Compound & Space group & Case & measured & Functional & Remark & Result \\
\hline
Ga$_2$Mg$_4$N & I4$_1$/amd, tetragonal & (1 1 0) surface plane, 4.5 Å thin film & - & PET-OMAD-S (machine-learned potential) & - & E$_{surf}$ 1.1 J m⁻² \\
In$_6$Ga$_{12}$As$_3$Bi$_2$Sb$_{13}$ & P31m, trigonal & middle one of the dopant pairs & - & DFT (r2SCAN) & - & lattice parameter a 7.586 Å; lattice constant c 21.80 Å; d$_{min}$(Bi–Bi) 7.116 Å \\
inverse Heusler CoFe$_2$Ge & - & rhodium on the cobalt site (Rh$_{\mathrm{Co}}$), 1 out of 8 & - & PBEsol+DMFT & - & largest screened d-shell local moment in the paramagnetic phase 2.487 μ_B; instantaneous d-shell moment (maximum over sites) 2.706 μ_B \\
MnK$_2$H$_6$ & Fm$\bar{3}$m, cubic & - & - & DFT (LDA) & - & Hill shear modulus 10.03 GPa; Young's modulus (Voigt–Reuss–Hill average) 25.86 GPa; elastic stiffness coefficient c$_{11}$ 32.91 GPa; elastic stiffness coefficient c$_{12}$ 14.16 GPa; elastic stiffness coefficient c$_{44}$ 10.49 GPa; highest spin moment of any atom 2.960 μ_B \\
AgCo$_4$Hf & F$\bar{4}$3m, cubic & rhodium on the cobalt site (Rh$_{\mathrm{Co}}$), 1 out of 16 & - & HISS & - & electronic density of states near the Fermi level (within about 0.4 eV) 0.316 states/eV per atom; electron spin polarization in an energy window around E$_F$ -1.07 %; highest spin moment of any atom 2.037 μ_B \\
Zn$_2$Sn$_4$Pb$_2$SeS$_7$ & P1, triclinic & - & - & hybrid DFT (HSE06) & - & theoretical E$_{gap}$ 1.2 eV \\
Bi$_2$Sn$_8$AsP$_3$ & Pm, monoclinic & - & - & DFT (PBEsol) & - & crystal density 7.172 g/cc; mean nearest-neighbor separation 2.817 Å; lattice parameter a 6.992 Å; cell parameter along the b axis 4.075 Å; lattice constant c 12.70 Å; conventional-cell β 100.8 ° \\
In$_{3}$AlGaP$_{2}$As$_{3}$ & Pm, no. 6 & - & - & DFT (PBEsol) & - & mixing energy relative to In$_3$Ga$_2$P$_2$As$_3$ and In$_3$Al$_2$P$_2$As$_3$ in the R3m structure 1.005 meV per atom \\
HfNiAs$_2$ & Pnma, orthorhombic & (0 0 1) surface plane, 6.5 Å thin film & - & DFT (r2SCAN) & - & mean nearest-neighbor separation 2.447 Å; geometric slab thickness excluding atomic radii 5.487 Å; shortest interatomic distance d$_{min}$ 2.350 Å \\
Pd$_4$Zr$_3$Sb$_4$ & I$\bar{4}$2m, tetragonal & neutral zirconium vacancy (V$_{\mathrm{Zr}}$) (site 2 of 2), 33 atoms per supercell, pure elements as reference & - & hybrid DFT (HSE06) & doubtful: it includes the strain energy of another functional's geometry & ΔE$_f$ 4.3 eV \\
RhRuNbSc & F$\bar{4}$3m, cubic & neutral niobium-on-rhodium antisite (Nb$_{\mathrm{Rh}}$), 32-atom simulation cell & - & DFT (r2SCAN) & - & mean radial displacement of the defect's first coordination shell (positive outward) 0.003 Å; max. displacement of host atoms 0.037 Å \\
Mo$_3$Ta & P4/mmm, tetragonal & neutral molybdenum vacancy (V$_{\mathrm{Mo}}$) (site 4 of 4), 32-atom simulation cell & - & DFT (r2SCAN) & - & electronic density of states near the Fermi level (within about 0.4 eV) 0.598 states/eV per atom \\
NiScGe & Pnma, orthorhombic & - & a = 6.456 Å (Guinier powder X-ray diffraction, on the paper's own axes) & DFT (r2SCAN) & - & lattice parameter a 6.475 Å; cell parameter along the b axis 4.066 Å; lattice constant c 7.033 Å; crystal density 6.324 g/cc; mean nearest-neighbor separation 2.507 Å; shortest interatomic distance d$_{min}$ 2.368 Å \\
Rb2MnBr4 & I4/mmm & Cl substituting for Br (next to 1 Mn), 1 in 16 & - & HSEsol & - & theoretical largest eigenvalue gap in the neighborhood of the Fermi level 4.470 eV; theoretical occupied-unoccupied gap 4.470 eV; total magnetization of the cell 0.000 μ_B; highest spin moment of any atom 4.508 μ_B \\
Zn$_6$CdPbSe$_8$ & P$\bar{4}$2m, tetragonal & neutral selenium vacancy (V$_{\mathrm{Se}}$) (4-fold site), 32-atom simulation cell & - & hybrid DFT (HSE06) & - & theoretical largest eigenvalue gap in the neighborhood of the Fermi level 1.099 eV; theoretical occupied-unoccupied gap 1.099 eV \\
Ga3PAs2 & C2/m & - & - & MGGAC & - & theoretical E$_{gap}$ 0.0 eV \\